DFT results

compound  space group  system  functional  remark  result  experimental value
CoNb6  I4/mmm, tetragonal  +0.75% [001] uniaxial strain  TASK  -  mean density of states in a window of roughly ±0.2 eV centred on E_F 0.995 states/eV per atom  -
FeAl  Pm-3m  -1% uniaxial strain along [110]  HSE06  doubtful: the cells may be in different spin or electronic states, so their differences needn't come from the stated change  mean density of states in a window of roughly ±0.2 eV centred on E_F 0.163 states/eV per atom; spin polarization near E_F -16.12 %; max. atomic spin moment m_s 1.039 Bohr magnetons  unstrained FeAl (Pm-3m): ordered moment 0 μB (for Fe)